Compound & Symmetry & System & experiment & Theory & Remark & Result \\
\hline
H6 Na2 O10 S1 Se1 & P1, No. 1 & - & - & DFT (r2SCAN) & - & E$_{form}$ -1.28 eV atom⁻¹ \\
Al1 Ga1 N2 & P3m1, No. 156 & - & - & DFT (LDA) & - & E$_{form}$ -1.19 eV atom⁻¹ \\
Ga1 N5 Sc4 & R3m, No. 160 & - & - & PET-MAD-S 1.6+D3(BJ) (machine-learned potential) & - & lowest zone-centre optic mode frequency (negative when imaginary) 66.12 cm^-1 \\
Cd2 Pb2 Sn1 Te5 & R3m, No. 160 & (0001) plane strained biaxially by +1.5%, remaining dimensions unchanged & - & PET-OMat-S (machine-learned potential) & - & ΔE vs. the undeformed cell 3.416 meV atom⁻¹; ⟨σ$_{∥}$⟩ (tension positive) 1.052 GPa \\
Ga1 In1 S2 & R3m, No. 160 & - & - & r2SCAN+D4 & - & direction-averaged hole mass m$_{h}$ (harmonic mean) 0.351 mₑ \\
C1 Mo1 Sn1 Ti1 & Pmm2, No. 25 & - & - & DFT (LDA) & - & density of states within about 0.2 eV of the Fermi energy 1.093 states/eV per atom; average band velocity magnitude at E$_{F}$ 2.291 10⁵ m/s \\
indium monosulfide (InS) & P$\bar{6}$m2, No. 187 & - & InS (β, orthorhombic): smallest direct gap = 2.58 eV & PBE+D3(BJ) & - & theoretical smallest direct gap 0.750 eV \\
face-centered cubic molybdenum & - & - & Mo (Im-3m): volume = 15.58 Å³/atom (diffraction) & DFT-PBEsol & - & average volume per atom 15.6 Å3/atom \\
Al1 Cd3 Ga1 O8 Sn1 & Cm, No. 8 & +1% equibiaxial strain in (010) & - & DFT-PBE & - & average volume per atom 13.2 Å3/atom \\
C1 Ge3 Si1 & R3m, No. 160 & ε_[0001] = -1%, uniaxial & - & DFT-PBEsol & - & length of lattice vector a 3.680 Å; lattice constant c 45.16 Å; calculated density 4.852 g/cm3; mean NN distance 2.158 Å; minimum first-shell coordination distance d$_{min}$ of Ge 1.975 Å; longest Ge bond length in the first coordination shell 2.429 Å \\
Ga3 In1 N4 & P3m1, No. 156 & - & - & DFT-PBEsol & - & E$_{form}$ -0.38 eV atom⁻¹ \\
Cu6 N2 Pd1 Ru1 & P4/mmm, No. 123 & - & - & DFT-PBE & - & E$_{form}$ 0.37 eV atom⁻¹ \\
pyrochlore silver tantalate & - & +1.2% equibiaxial strain in (110) & - & DFT (r2SCAN) & - & ΔE vs. the undeformed cell 3.332 meV atom⁻¹; ⟨σ$_{∥}$⟩ (tension positive) 3.125 GPa \\
Ge1 O4 Si1 & I4$_{1}$md, No. 109 & +0.5% equibiaxial strain in (001) & - & DFT-PBEsol & - & ΔE vs. the undeformed cell 0.413 meV atom⁻¹; ⟨σ$_{∥}$⟩ (tension positive) 2.086 GPa \\
Ga2 Li2 Sr1 & I4/mmm, No. 139 & +1% equibiaxial strain in (001) & - & DFT-PBEsol & - & density of states within about 0.2 eV of the Fermi energy 0.311 states/eV per atom; ΔE vs. the undeformed cell 0.657 meV atom⁻¹; ⟨σ$_{∥}$⟩ (tension positive) 0.607 GPa \\
Pb3 Pd8 Si1 & P$\bar{6}$m2, No. 187 & under 12 GPa & - & DFT (r2SCAN) & - & density of states within about 0.4 eV of the Fermi energy 0.397 states/eV per atom \\
potassium tetrachloropalladate(II) (K$_{2}$PdCl$_{4}$) & P4/mmm, No. 123 & (001) plane strained biaxially by +1.5%, remaining dimensions unchanged & - & DFT (r2SCAN) & - & lowest zone-centre optic mode frequency (negative when imaginary) 83.01 cm^-1 \\
α-quartz silica & P3$_{2}$21, No. 154 & - & band gap = 9.0 eV (quartz, approximate) & revPBE+D3(BJ) & - & theoretical band-gap energy 6.06 eV \\
Ge4 Pb1 Si2 Sn1 & I$\bar{4}$, No. 82 & -1% equibiaxial strain in (001) & - & DFT (r2SCAN) & - & average volume per atom 24.9 Å3/atom \\
Ge3 Ni3 Pt1 Si1 & Pm, No. 6 & - & - & MACE-MPA-0 (machine-learned potential) & - & bulk modulus K 139 GPa \\
Lu2ScInN4 & I-4m2 & -1.5% biaxial strain in the (110) plane & - & DFT-PBEsol & - & strain along the (110) plane normal 0.894 % \\
Ge3 N8 Si1 Sn2 & Cm, No. 8 & - & - & DFT-PBEsol & doubtful & E$_{form}$ -0.13 eV atom⁻¹ \\
InAuAl2P4 & Pmm2 & -0.8% uniaxial strain along [010] & - & MACE-MPA-0 (machine-learned potential) & - & average volume per atom 22.1 Å3/atom \\
stannite Cu2MnSnS4 & I-42m & +0.75% biaxial strain in the (001) plane & unstrained Cu2MnSnS4 (tetragonal, I-42m): a = 5.548 Å, density = 4.343 g/cm³ (X-ray density) & DFT-PBEsol & - & length of lattice vector a 5.456 Å; lattice constant c 10.57 Å; calculated density 4.528 g/cm3; mean NN distance 2.309 Å; minimum first-shell coordination distance d$_{min}$ of Sn 2.461 Å; longest Sn bond length in the first coordination shell 2.461 Å \\
ZrTi2GeO8 & P2 & +1.5% uniaxial strain along [010] & - & DFT-PBE & doubtful & direction-averaged hole mass m$_{h}$ (harmonic mean) 3.583 mₑ \\
indium monoselenide (InSe) & - & two-dimensional (2D) nanosheet, in-plane ε$_{xx}$ = ε$_{yy}$ = +3% & - & DFT (LDA) & - & VBM depth below vacuum 5.95 eV \\
Cl1 K1 P1 Ti1 & R3m, No. 160 & constrained to the KTiPBr lattice & - & DFT-PBEsol & - & mean NN distance 2.720 Å; mean Cl-site bond distance (CN = 3) 2.827 Å \\
Au1 Mg2 Sn1 & F$\bar{4}$3m, No. 216 & - & - & DFT-PBEsol & - & E$_{form}$ -0.16 eV atom⁻¹ \\
SnSi3 & P3m1 & on the lattice of GeSi3 & - & DFT-PBE & without LO-TO splitting & top zone-centre optical mode 514 cm^-1 \\
Sc3Ga3WO12 & R3 & on the lattice of In3Ga3WO12 & - & optB86b-vdW & - & direction-averaged hole mass m$_{h}$ (harmonic mean) 2.683 mₑ \\
Ge8 S2 Se5 Te1 & Pm, No. 6 & ε_[100] = +1%, uniaxial & - & rev-vdW-DF2 & - & average volume per atom 23.7 Å3/atom \\
ScInN2 & P3m1 & -3% biaxial strain in the (0001) plane, other dimensions held & - & DFT (r2SCAN) & - & lowest zone-centre optic mode frequency (negative when imaginary) 114.8 cm^-1; mean electronic dielectric constant ε$_{∞}$ 6.091 \\